DFT results

Q: What does PBE give for L12 Pt₃Ni (space group Pm3̄m, cubic)?
A: The elastic constant C44 is 115.5 GPa, the largest spin moment on one atom is 0.753 μB, the Poisson's ratio (Hill average) is 0.345, the longitudinal speed of sound in a polycrystal is 4.473 km/s, the transverse speed of sound in a polycrystal is 2.174 km/s and the elastic Debye temperature is 297.7 K.

Q: What does PBE+D3(BJ) give for Sn4Se3S5 (space group Cm) (+0.75% biaxial strain in the (001) plane)?
A: The hole mass (harmonic mean over directions) is 0.696 m_e, the energy relative to the unstrained cell is 1.039 meV/atom and the mean in-plane stress, positive in tension is 0.953 GPa.

Task: estimate the LDA result for SnPtTe₄ (space group C2/m, monoclinic) (remark: doubtful: it includes the strain energy of another functional's geometry).
Answer: formation energy -0.25 eV per atom

Task: estimate the LDA result for ordered Ga₀.₅In₀.₅As₀.₅Sb₀.₅ (space group P3m1, trigonal).
Answer: shear modulus (Hill average) 29.34 GPa, Young's modulus (Hill average) 75.25 GPa, elastic constant C11 101.2 GPa, elastic constant C12 41.46 GPa, elastic constant C13 28.20 GPa and elastic constant C33 120.5 GPa

Q: What does PBE+D3(BJ) give for WVS₄ (space group R3m, rhombohedral)?
A: The density of states within about 0.2 eV of the Fermi level is 0.340 states/eV per atom, the spin polarisation near the Fermi level is -36.51 % and the largest spin moment on one atom is 0.643 μB.

Q: What does PBE give for PbBiO₂Cl (space group Cmcm, orthorhombic) (+2.25% [010]/[001] shear strain)?
A: The energy relative to the unstrained cell is 0.313 meV/atom and the shear stress is 0.225 GPa.

Task: estimate the PBEsol result for LaScFe₄ (space group F4̄3m, cubic) (uniaxially strained by +1% along [001]).
Answer: density 7.566 g/cm³, mean distance to the nearest neighbour 2.631 Å, shortest distance from Fe to its first shell of neighbours 2.480 Å, longest distance from Fe to its first shell of neighbours 2.531 Å and mean transverse strain -0.354 %

Q: What does PBEsol give for Pb₂Si₄C₃Ge₃ (space group P3m1, trigonal)?
A: The density of states within about 0.4 eV of the Fermi level is 0.134 states/eV per atom.

Q: What does PET-OMat-S (machine-learned potential) give for Ag5CuGaSn (space group Pmm2) (at 2.5 GPa)?
A: The volume is 17.2 Å³ per atom.

Q: What does SevenNet-l3i5 (machine-learned potential) give for Yb₃SnO (space group Pm3̄m, cubic) (lattice parameters set to Sr₃SnO values)?
A: The bulk modulus is 14 GPa.

Task: estimate the MEAM (force field) result for Mn2Fe3Ni7 (space group Fmmm) (+1% biaxial strain in the (001) plane, other dimensions held).
Answer: energy relative to the unstrained cell 2.892 meV/atom and mean in-plane stress, positive in tension 3.945 GPa

Task: estimate the PBEsol result for Li3Cd (space group Fm-3m).
Answer: lowest optical phonon at the zone centre (negative if imaginary) 180.7 cm⁻¹

Task: estimate the SevenNet-0 (machine-learned potential) result for CaMgPt₃O₈ (space group R3m, rhombohedral).
Answer: volume 13.0 Å³ per atom

Task: estimate the PBE+D3(BJ) result for VSnTe₄ (space group P3̄m1, trigonal).
Answer: volume 27.2 Å³ per atom

Task: estimate the r²SCAN result for YSc₂N₃ (space group Immm, orthorhombic).
Answer: lowest optical phonon at the zone centre (negative if imaginary) 161.5 cm⁻¹

Q: What does LDA give for In₂AlSb₃ (space group I4̄m2, tetragonal)?
A: The volume is 31.4 Å³ per atom.

Q: What does PBE give for alpha-PbO2-type SiO₂?
A: The hole mass (harmonic mean over directions) is 1.020 m_e.

Q: What does PET-MAD-S 1.6 (machine-learned potential) give for Zr₃W₃Sb₂ (space group R32, rhombohedral)?
A: The bulk modulus is 151 GPa.

Q: What does LDA give for InB7N8 (space group Cmm2) (at 4 GPa)?
A: The electron effective mass is 0.86 electron masses.

Task: estimate the MACE-MPA-0 (machine-learned potential) result for La₂CoTiS₆ (space group P4/mmm, tetragonal) (remark: without LO-TO splitting).
Answer: highest zone-center phonon 388 cm⁻¹

Q: What does LDA give for BaCuTiO₄ (space group I4mm, tetragonal) (under 8 GPa pressure) (remark: doubtful)?
A: The density of states within about 0.2 eV of the Fermi level is 0.092 states/eV per atom.

Task: estimate the PBE+D3(BJ) result for GaVGe₂ (space group R3m, rhombohedral) (under 2 GPa pressure).
Answer: lattice constant a 2.794 Å, lattice constant c 28.28 Å, density 6.928 g/cm³, mean distance to the nearest neighbour 2.688 Å, shortest distance from Ge to its first shell of neighbours 2.658 Å and longest distance from Ge to its first shell of neighbours 3.184 Å

Q: What does GW (G0W0@PBE) give for tetragonal HfO₂?
A: The calculated band gap is 6.33 eV.
Experiment gives HfO2 (amorphous) a band gap of 5.7 eV (electron energy loss spectroscopy).

Task: estimate the PBEsol result for In₂NAs (space group R3m, rhombohedral) ((0001)-plane biaxial strain: -3%) (remark: doubtful).
Answer: mean Fermi velocity 3.582 10⁵ m/s

Task: estimate the PET-OMAD-S (machine-learned potential) result for TiNbB4 (space group P6/mmm).
Answer: shear modulus (Hill average) 221.9 GPa, Young's modulus (Hill average) 511.5 GPa, elastic constant C11 580.9 GPa, elastic constant C12 59.49 GPa, elastic constant C13 136.5 GPa and elastic constant C33 394.5 GPa

Q: What does PBE give for BiSi₂TaO₈ (space group I4̄m2, tetragonal)?
A: The lattice constant a is 6.868 Å, the lattice constant c is 6.018 Å, the density is 6.717 g/cm³ and the mean distance to the nearest neighbour is 1.749 Å.

Task: estimate the PBE result for Ba₃SrNb₂O₉ (space group P6₃/mmc, hexagonal) (under 2 GPa pressure).
Answer: change in volume -2.319 %

Q: What does GFN1-xTB (tight binding) give for TiO₂-II (space group Pbcn, orthorhombic) (uniaxially strained by +0.8% along [001])?
A: The volume is 9.2 Å³ per atom.
Experiment gives unstrained TiO2 (P42/mnm) a volume of 10.38 Å³/atom (diffraction).

Q: What does PBE give for Sc₅InN₆ (space group C2/m, monoclinic)?
A: The density is 4.973 g/cm³, the mean distance to the nearest neighbour is 2.244 Å, the lattice constant a is 16.68 Å, the lattice constant b is 3.224 Å, the lattice constant c is 5.574 Å and the β of the conventional cell is 109.3 °.

Q: What does RPBE give for ordered Ba₀.₅Sr₀.₅TiO₃ (space group Fm3̄m, cubic)?
A: The formation energy is -2.92 eV per atom.

Task: estimate the AM05 result for LaPd₃ (space group Pm3̄m, cubic) (lattice parameters set to ScPd₃ values).
Answer: density of states within about 0.2 eV of the Fermi level 0.203 states/eV per atom and mean Fermi velocity 8.372 10⁵ m/s

Q: What does PBEsol give for SrB6 (space group Pm-3m) (-1.6% uniaxial strain along [110])?
A: The volume is 10.3 Å³ per atom.